Compound, Space group, System, measured, Theory, Computed electronic band gap [eV]
CdZn3S3Te, P3m1, at 1 GPa, -, DD-RSH-CAM, 1.6
RbLiS, P-6m2, on the lattice of RbLiSe, -, HSE06, 3.2
VTa2HfC2, "Pm, No. 6", on the lattice of TiTa2VC2, -, r²SCAN, 0.0
Nb2S, "P4/nmm, No. 129", +2% uniaxial strain along [110], -, HSE06+D3(BJ), 0.0
ZnHg2Be2S5, "I-4m2, No. 119", "-3.6% uniaxial strain along [110], other dimensions held", -, HSE06, 2.1
L12 TiIr3, Pm-3m, "+2% biaxial strain in the (111) plane, other dimensions held", -, r²SCAN, 0.0
CaAl2Te4, P4/nbm, +1% biaxial strain in the (001) plane, -, HSE06, 2.0
Al2GaN3, "Imm2, No. 44", at 12 GPa, "Al2GaN3 (alloy, P63mc): band gap 4.87 eV (film, optical transmittance and reflectance)", revM06, 6.4
InCo2Ti, "Fm-3m, No. 225", on the lattice of HfCo2In, -, WC, 0.0
Mg2BaSb2, "I4/mmm, No. 139", on the lattice of BaMg2Bi2, -, sX-LDA, 0.7
Li2H6PtO6, "P-3, No. 147", -0.75% biaxial strain in the (0001) plane, -, HSE06+D3, 4.6
In3ZnLa2, "Cm, No. 8", -, -, HSE06, 0.0
Ga4Al2Ca, "I4/mmm, No. 139", -, -, r²SCAN, 0.0
InLaMgSr, "P4mm, No. 99", -, -, HSE06, 0.0
ordered MgS0.25Se0.75, "R3m, No. 160", -, -, evGW@r2SCAN, 4.9
InLiNa2Br2Cl4, "P1, No. 1", -0.8% uniaxial strain along [100], -, TASK, 4.9